Computed values

## stannite Cu2HgSnSe4 in I-42m, neutral Cu vacancy, 32-atom cell
r2SCAN results
average outward movement of the atoms coordinating the defect site: -0.069 Å
largest displacement magnitude among host-lattice atoms: 0.134 Å

## monoclinic B$_{8}$CrFe in #10
PBE results
bulk modulus B: 273 GPa

## PtNiGe2 in Pmn21
LDA results
volume per atom: 14.4 Å3/atom

## tetragonal tin diselenide(110) slab in #122, 22.3 Å film
HSE06@PBE results
computed energy gap: 1.96 eV
expt.: bulk SnSe2 (1T layered hexagonal (trigonal), P-3m1): band gap = 1.21 eV (77.6 K, scanning tunneling spectroscopy)